{"compound": "B20 PtAl", "method": "RPBE", "remark": "doubtful", "density of states within about 0.2 eV of the Fermi energy [states/eV per atom]": 0.177}
{"compound": "La2PbSnO6", "space_group": "R-3", "method": "SevenNet-l3i5 (machine-learned potential)", "elastic stiffness constant C44 [GPa]": 33.20, "ν_VRH": 0.313, "polycrystalline longitudinal elastic wave velocity vl [km s⁻¹]": 4.465, "S-wave velocity of the polycrystalline material [km s⁻¹]": 2.328, "Debye temperature ΘD from the average sound velocity [K]": 303.9}
{"compound": "Ti2Te3", "space_group": "P-31c", "system": "-1.6% uniaxial strain along [0001]", "method": "DFT-r2SCAN", "a-axis length [Å]": 6.827, "unit-cell edge length c [Å]": 12.47, "D_calc [g/cm3]": 6.313, "mean NN distance [Å]": 2.778, "minimum distance from Ti to its nearest neighbors [Å]": 2.775, "maximum distance from Ti to its first-shell neighbors [Å]": 2.998}
{"compound": "SnSiGe2", "space_group": "P3m1", "system": "at 1.5 GPa", "method": "DFT (LDA)", "density of states within about 0.2 eV of the Fermi energy [states/eV per atom]": 0.066}
{"compound": "NaCuSe", "space_group": "P4/nmm", "system": "+2.4% biaxial strain in the (110) plane, other dimensions held", "method": "DFT-PBE", "remark": "without LO-TO splitting", "highest phonon wavenumber at q = 0 (without LO–TO splitting) [cm-1]": 167}
{"compound": "MnFePdPt", "space_group": "Pmm2", "method": "DFT-PBEsol", "remark": "not the ground state", "density of states within about 0.2 eV of the Fermi energy [states/eV per atom]": 0.873, "mean Fermi velocity ⟨vF⟩ [10⁵ m/s]": 3.352, "near-EF spin polarization [%]": -39.47, "maximum site-projected spin moment [μ_B]": 3.439}
{"compound": "Li2TaNbO6", "space_group": "R-3", "system": "+2.4% uniaxial strain along [0001]", "method": "HSE06@PBE", "remark": "doubtful: the k-points may have missed a band edge, or a crossing of bands", "calculated VBM–CBM gap [eV]": 4.8}
{"compound": "VSnSe4", "system": "2D form, +0.5% uniaxial strain in its plane, at right angles to a shortest lattice vector", "method": "SevenNet-l3i5 (machine-learned potential)", "ΔE vs. the undeformed cell [meV per atom]": 0.131, "uniaxial stress (tension positive) [N/m]": 0.207}
{"compound": "WSeTe", "system": "2D form, +1.2% biaxial strain in its plane", "method": "MACE-MPA-0 (machine-learned potential)", "remark": "without LO-TO splitting", "highest phonon wavenumber at q = 0 (without LO–TO splitting) [cm-1]": 258}
{"compound": "AuCu5Sn6", "space_group": "P-3m1", "method": "SevenNet-l3i5 (machine-learned potential)", "E_f [eV per atom]": 0.0}
{"compound": "Tl3AsSe2S", "space_group": "Cm", "system": "+1.6% uniaxial strain along [001]", "method": "DFT-r2SCAN", "hole effective mass mh* harmonically averaged over directions [m0]": 0.467, "ΔE vs. the undeformed cell [meV per atom]": 0.432, "uniaxial tensile stress (negative in compression) [GPa]": 0.290}
{"compound": "Hf2Zr3O10", "space_group": "R-3m", "system": "at 2 GPa", "method": "mBJ", "hole effective mass mh* harmonically averaged over directions [m0]": 0.762}
{"compound": "bcc Na", "method": "DFT-PBEsol", "elastic stiffness constant C44 [GPa]": 6.34, "ν_VRH": 0.340, "experimental value": "C44 4.2 GPa (bcc), Poisson's ratio 0.342 (bcc)"}
{"compound": "Ge3Si5", "space_group": "Pmm2", "system": "+1% biaxial strain in the (001) plane", "method": "Tersoff (force field)", "volume per atom [Å³ per atom]": 21}
{"compound": "β-Si3N4", "space_group": "P6_3/m", "system": "+0.75% uniaxial strain along [0001]", "method": "PET-OMat-S (machine-learned potential)", "ΔE vs. the undeformed cell [meV per atom]": 0.883, "uniaxial tensile stress (negative in compression) [GPa]": 3.492}
{"compound": "AuZr2", "space_group": "I4/mmm", "method": "DFT-PBEsol", "density of states within about 0.2 eV of the Fermi energy [states/eV per atom]": 0.531, "mean Fermi velocity ⟨vF⟩ [10⁵ m/s]": 4.325}
{"compound": "Cs3P", "space_group": "Fm-3m", "system": "at 2 GPa", "method": "r2SCAN+SOC", "bulk modulus [GPa]": 25}
{"compound": "w-BN", "method": "DFT-PBEsol", "elastic stiffness constant C33 [GPa]": 1052, "elastic stiffness constant C44 [GPa]": 333.0, "ν_VRH": 0.123, "theoretical Vickers hardness (Hv, empirical model) [GPa]": 58.82, "polycrystalline longitudinal elastic wave velocity vl [km s⁻¹]": 16.09, "S-wave velocity of the polycrystalline material [km s⁻¹]": 10.55, "experimental value": "Knoop hardness 3400 kgf/mm² (wurtzite), longitudinal speed of sound 16000 m/s (wurtzite, orientational average, inelastic X-ray scattering), transverse speed of sound 11450 m/s (wurtzite, orientational average, inelastic X-ray scattering); BN (cubic, F-43m): Poisson's ratio 0.15"}
{"compound": "TiSi3C4", "space_group": "Pmm2", "method": "vdW-DF", "density of states within about 0.2 eV of the Fermi energy [states/eV per atom]": 0.162}
{"compound": "Ba2InTaO6", "space_group": "P4/mmm", "method": "LAK", "calculated min. direct gap [eV]": 2.586}
{"compound": "ZrS", "space_group": "P4/nmm", "method": "DFT-PBEsol", "volume per atom [Å³ per atom]": 17, "experimental value": "volume 19.88 Å³/atom (diffraction)"}
{"compound": "KBeSb", "space_group": "P6_3mc", "method": "PET-OMat-S (machine-learned potential)", "remark": "without LO-TO splitting", "highest phonon wavenumber at q = 0 (without LO–TO splitting) [cm-1]": 481}
{"compound": "LiBaF3", "space_group": "Pm-3m", "method": "MS2", "volume per atom [Å³ per atom]": 13}
{"compound": "Ba2ZrTiO6", "space_group": "P4/mmm", "system": "+2% uniaxial strain along [001]", "method": "PET-MAD-S 1.6+D3(BJ) (machine-learned potential)", "volume per atom [Å³ per atom]": 14}